* L12-ordered Fe3Pt: DFT-PBE electronic DOS in a window of about ±0.2 eV centered on the Fermi energy 1.122 states/eV per atom, mean Fermi speed 3.089 10⁵ m/s, spin polarization near the Fermi level -61.05 %, largest local magnetic moment (spin contribution) 2.720 μ_B; vs experiment: ordered moment = 2.7 μB (for Fe)
* PbSnGe2 (P3m1): DFT (r2SCAN) electronic DOS in a window of about ±0.4 eV centered on the Fermi energy 0.115 states/eV per atom
* MgZnO2 (Cm): HSE06@PBE calculated smallest valence-to-conduction band gap at the same k-point 3.586 eV; vs experiment: MgZnO2 (alloy, P63mc): band gap = 4.5 eV (film)
* MgZn3O4 (Cm): PBE+D3 calculated VBM–CBM gap 1.28 eV; vs experiment: Mg0.25Zn0.75O (alloy, wurtzite, P63mc): band gap = 3.8 eV (film, 300 K, optical absorption)
* PbHgS2 (R-3m), at a pressure of 2 GPa: DFT (LDA) (remark: without LO-TO splitting) top zone-centre optical mode 251 cm^-1
* LiNO3 (R3m): DFT-PBEsol enthalpy of formation -0.99 eV/atom; vs experiment: LiNO3 (R-3c): formation enthalpy = -482.9 kJ/mol (298.15 K, National Bureau of Standards evaluation of thermochemical measurements)
* ordered Sn0.25Ge0.75S0.5Se0.5, freestanding sheet: DFT-PBE calculated smallest valence-to-conduction band gap at the same k-point 1.381 eV
* rutile SnO2, ε_biax = +3% in the (001) plane: PET-OMat-S (machine-learned potential) lowest zone-center optical phonon frequency (negative if imaginary) 139.7 cm^-1